Computed values

We ran HSE06 on potassium indium oxide (KInO2) (P63/mmc) (-1% biaxial strain in the (11-20) plane) and found that its computed E_gap is 3.78 eV. Experimentally, Ta3AlC2 (P63/mmc) at ambient pressure has a volume of 13.32 Å³/atom (293 K, diffraction). We ran TM on Ta3AlC2 (P63/mmc) (at 8 GPa) and found that its atomic volume is 12.7 Å³ per atom. We ran WC on CoPt2Ni (P2/m) and found that its mean density of states in a window of roughly ±0.2 eV centred on E_F is 1.288 states/eV per atom, its Fermi velocity averaged over the Fermi surface is 2.900 10⁵ m/s, its spin polarization near the Fermi level is -69.32 % and its highest spin magnetic moment among all atomic sites is 1.948 μB. We ran GGA-PBEsol on ruthenium gallium germanide (RuGaGe) (F-43m) and found that its mean density of states in a window of roughly ±0.2 eV centred on E_F is 0.561 states/eV per atom, its Fermi velocity averaged over the Fermi surface is 7.007 10⁵ m/s, its modulus of rigidity (Hill average) is 21.65 GPa, its Young's modulus (Voigt–Reuss–Hill average) is 61.78 GPa, its elastic stiffness coefficient c11 is 161.7 GPa and its elastic stiffness coefficient c12 is 131.2 GPa. When intermetallic HfNb2Mo3 (Cmmm) is calculated with HSEsol, the atomic volume is 16.6 Å³ per atom. In the lab, NaBO2 (hexagonal, R-3c) shows a density of 2.464 g/cm³. We ran HSE06 on NaBO2 (Cmc21) and found that its lattice parameter a is 4.090 Å, its lattice constant b is 11.56 Å, its lattice parameter c is 4.458 Å, its mass density is 2.074 g/cc, its average nearest-neighbour interatomic distance is 1.580 Å and its distance from sodium to the closest atom in its first coordination shell is 2.280 Å. When Mg2Sc2Au4B (I4/mmm) is calculated with GGA-PBEsol, the mean density of states in a window of roughly ±0.2 eV centred on E_F is 0.560 states/eV per atom. When AgIn2PSe2 (I-4m2) (+1% biaxial strain in the (001) plane) is calculated with optPBE-vdW, the strain energy is 0.843 meV atom⁻¹ and the half-trace of the in-plane stress tensor (compression negative) is 0.476 GPa.